lead tin zinc telluride Pb3Sn2ZnTe6 [C2/m, No. 12] by PBEsol → average volume per atom 31 Å³/atom
intermetallic Co4PtRh3 [R3m, No. 160] by r2SCAN (remark: doubtful) → average volume per atom 13 Å³/atom
FeBi2PbO6 [R3], R3 order with 42% unlike pairs by r2SCAN → average volume per atom 14 Å³/atom
Cl1 Cs1 K2 O1 [P4/mbm, No. 127] by GAM → average volume per atom 32 Å³/atom
vanadyl phosphate [C2/c, No. 15] by PBEsol (remark: doubtful: two programs disagree under PBEsol) → average volume per atom 11 Å³/atom; vs measured: VPO5 (Pnma): volume 11.87 Å³/atom (diffraction)
C3 Si7 [Cm, No. 8] by MEAM (force field) → average volume per atom 14 Å³/atom
Cd2Al3GaTe8 [C2] by r2SCAN → average volume per atom 33 Å³/atom
barium thallium niobium oxide Ba2TlNbO6 [R-3, No. 148] by AM05 → average volume per atom 15 Å³/atom
S2 Te1 Zn3 [P63mc, No. 186] by AM05 → average volume per atom 23 Å³/atom
Y3Ni4Ge4 [Immm] by r2SCAN+rVV10 → average volume per atom 16 Å³/atom
calcium gold zinc antimonide Ca3Au2Zn2Sb4 [P-3m1, No. 164], -1.2% biaxial strain in the (0001) plane by r2SCAN → average volume per atom 25 Å³/atom
cobalt nickel boride Co3Ni5B8 [Cm, No. 8] by PET-OMat-S (machine-learned potential) → average volume per atom 8 Å³/atom
tantalum tungsten nitride TaWN2 [P-6m2, No. 187], -2.4% biaxial strain in the (0001) plane by PBEsol → average volume per atom 10 Å³/atom
Hf1 K2 O6 Po1 [Fm-3m, No. 225] by HSE06 → average volume per atom 14 Å³/atom
magnesium zinc sulfide MgZn2S3 [I-4m2, No. 119] by PBEsol → average volume per atom 20 Å³/atom
strontium nitride [C2/m, No. 12], +1.5% uniaxial strain along [100] by r2SCAN → average volume per atom 21 Å³/atom